CdAl2S4 (I-4): calculated and measured properties

Density: calculated: LDA 3.266 g/cm³ | experiment: 3.06 g/cm³ (thiogallate); 3.04 g/cm³ (tetragonal, experimental)
Volume: calculated: LDA 21.4 Å³/atom; PET-MAD-S 1.6 (machine-learned potential) 22.74 Å³/atom | experiment: 22.82 Å³/atom (diffraction)